Calculated properties

PrNi5 in P6/mmm / vdW-DF-cx / unit cell dimension a 4.919 Å / lattice constant c 3.922 Å; vs experimental value: a = 4.948, c = 3.973 Å (CaCu5 type)
Na6Si3OS8 in P2_1/c / revPBE / unit cell dimension a 7.008 Å / length of lattice vector b 14.786 Å / lattice constant c 17.957 Å / crystallographic angle β 110.63 °
wadeite-type K2Si4O9 / RPBE / unit cell dimension a 6.806 Å / lattice constant c 9.699 Å; vs experimental value: a = 6.612, c = 9.51 Å (diffraction)
La3LuSe6 in Pnnm / BEEF-vdW / unit cell dimension a 14.865 Å / length of lattice vector b 17.904 Å / lattice constant c 4.212 Å; vs experimental value: a = 14.62, b = 17.574, c = 4.154 Å (193 K, diffraction, on the paper's own axes)